[GGA-PBEsol] tetragonal MgCuZn2 [I-4m2]: incompressibility = 85 GPa
[r²SCAN] gamma-Ca2SiO4 [Pnma]: computed lowest direct bandgap = 4.933 eV
[DFT-LDA] rhombohedral YSc2AlO6 [R3] (remark: doubtful: it includes the strain energy of another functional's geometry): energy of mixing ΔE_mix (reference states: YSc3O6 and YAl3O6, both in space group R-3) = 12.96 meV atom⁻¹
[r²SCAN+SOC] AuCu [R-3m]: mean atomic volume = 15 A^3/atom; vs experiment: AuCu (P4/mmm): volume = 14.39 Å³/atom (diffraction)
[PET-MAD-S 1.6 (machine-learned potential)] monoclinic BaSr2Pb3SeS5 [Cm]: GH = 28.94 GPa, Young's modulus E in the Hill approximation = 72.51 GPa, highest Γ-point phonon frequency of the simulation cell = 231.1 1/cm, energy of mixing ΔE_mix (reference states: BaSr2Pb3S6 and BaSr2Pb3Se6, both in space group C2/m) = 3.511 meV atom⁻¹, Poisson's ratio (Voigt–Reuss–Hill average) = 0.253, speed of sound (longitudinal, polycrystalline) = 3.930 km/s
[PET-MAD-S 1.6 (machine-learned potential)] AgCl3 [R-3m]: formation energy = -0.3 eV atom⁻¹
[GGA-PBEsol] Ti2TaB6 [P6/mmm]: elastic stiffness constant C33 = 479.6 GPa, elastic stiffness constant C44 = 272.0 GPa, Poisson's ratio (Voigt–Reuss–Hill average) = 0.155, speed of sound (longitudinal, polycrystalline) = 9.234 km/s, transverse sound velocity vt of the polycrystalline aggregate = 5.901 km/s, θD from elastic constants = 942.5 K
[GGA-PBEsol] orthorhombic Hf2AlN [Immm]: mean atomic volume = 15 A^3/atom
[r²SCAN+SOC] orthorhombic MgIn3 [Fmmm]: DOS within ~0.4 eV of EF = 0.383 states/eV per atom
[MGGAC] monoclinic AgAl2O3Br [Cm]: computed lowest direct bandgap = 1.730 eV
[optPBE-vdW] tetragonal Mn2AlGe [I4mm]: average band velocity magnitude at EF = 1.877 10⁵ m/s
[HSE12s] trigonal SrZrSeO6 [P312]: computed lowest direct bandgap = 4.195 eV